Computed values

## Ru2Ge3 in P-4c2
LDA results
V/N: 14.8 Å3/atom
experiment: volume 14.76 Å³/atom (diffraction)

## CsCl-type MgY
r2SCAN+D3 results
V/N: 27.2 Å3/atom
experiment: volume 27.20 Å³/atom (diffraction)

## rock-salt LiBr in Fm3̄m, no. 225
MACE-MPA-0 (a learned potential that was trained on PBE), at its own relaxed structure and not DFT's results
V/N: 21.1 Å3/atom
experiment: volume 20.81 Å³/atom (diffraction)

## LuCo3B2 in P6/mmm
LDA results
V/N: 10.0 Å3/atom
experiment: volume 10.77 Å³/atom (diffraction)